First-principles data

| Crystal | Space group | lab value | Functional | Remark | Result |
|---|---|---|---|---|---|
| hcp Cd | P63/mmc | volume 21.59 Å³/atom (diffraction) | PET-OMat-S (machine-learned potential) | doubtful: it relaxed to a cell whose proportions differ from the given one's by over 8% | volume 22.7 Å³ per atom |
| magnesium peroxide | Pa$\bar{3}$, #205 | - | GAM | without LO-TO splitting | highest zone-center phonon frequency 855 cm⁻¹ |
| Cs2Pb2I3Cl2Br | Amm2 | - | PBEsol | doubtful: the cell and its end members may not have kept one structure | energy of mixing from Cs2Pb2Cl5Br and Cs2Pb2I5Br in the Amm2 structure 8.133 meV/atom |
| RbCu2VS4 | Ama2 | band gap 1.45 eV (optical measurement) | r2SCAN-L | - | computed band gap 1.21 eV |
| Mo1 Ta2 | P4/nmm, #129 | - | GAM | - | volume 17.4 Å³ per atom |
| Br6 Ca1 K2 Pb1 | R3, #146 | - | HSE06 | - | density 3.587 g/cm³; mean distance to the nearest neighbour 3.001 Å; lattice constant a 7.974 Å; lattice constant c 20.30 Å; mean distance from the K site to its 6 nearest neighbours 3.355 Å |
| Mg3Nb2O8 | C2/m | - | HSE06 | - | computed smallest direct gap 6.212 eV |
| Cd2 Cs1 Ga1 Se4 | I$\bar{4}$2m, #121 | - | r²SCAN | - | lowest optical phonon at the zone centre (negative if imaginary) 30.17 cm⁻¹ |